Simulation summary

ZnIn2Se4 (R3m), +1% biaxial strain in the (0001) plane by vdW-DF2 → average volume per atom 30.5 Å³/atom; vs experimental value: unstrained ZnIn2Se4 (I-4): volume = 26.60 Å³/atom (diffraction)
Sc6Mg2O (Fm-3m), -1.2% isotropic strain within the (001) plane by HSE → average volume per atom 20.7 Å³/atom
PtNO2F6 (Cmmm), -0.8% uniaxial deformation along [010] by rev-vdW-DF2 → average volume per atom 12.9 Å³/atom
Ag2ZnSnSe3Te (Cm) by N12 → average volume per atom 27.4 Å³/atom
Mn4WNb (P-3m1) by BLYP → average volume per atom 13.2 Å³/atom
La2Pd5PtSi (Cm) by GGA-PBEsol → average volume per atom 18.1 Å³/atom
Bi2Cu2YTe2O4 (I4/mmm) by r²SCAN+D3(BJ) → average volume per atom 18.0 Å³/atom
B2 CdO by vdW-DF-cx → average volume per atom 12.1 Å³/atom; vs experimental value: CdO (Fm-3m): volume = 12.94 Å³/atom (diffraction)